scheelite-type hafnium germanate
functional: vdW-DF3-opt2
bulk modulus B0: 229 GPa
lab value: bulk modulus 242 GPa (high-pressure angle-dispersive powder X-ray diffraction)

stibnite Sb2S3 [Pnma]
functional: BLYP
remark: it relaxed far from the starting structure; from a calculation that gave no moduli
elastic modulus C11: 1.7 GPa
elastic modulus C12: 1.4 GPa
elastic modulus C13: 1.4 GPa
elastic modulus C33: 10.9 GPa
elastic modulus C44: 12.5 GPa
elastic modulus C66: -1.2 GPa